Q: What does EAM (force field) give for CoAg2Cu2 (I4/mmm)?
A: The average volume per atom is 14.2 Å^3/atom.

Q: What does HSE06 give for Sr2CuGaO3S (No. 129) (sheared by +3.6% between the [001] and [110] axes)?
A: The calculated electronic band gap is 2.03 eV.
Measurements on unstrained Sr2CuGaO3S (P4/nmm) find a band gap of 2.43 eV (powder, diffuse reflectance).

Q: What does PET-OMat-S (machine-learned potential) give for Y3Sc2SiTe5 (No. 12) (-0.8% isotropic strain within the (010) plane)?
A: The strain energy per atom is 1.544 meV/atom and the average in-plane stress (tensile positive) is -1.055 GPa.

Q: What does AM05 give for VCrB4 (Pmma)?
A: The magnetization M is 0.20 Bohr magnetons per atom.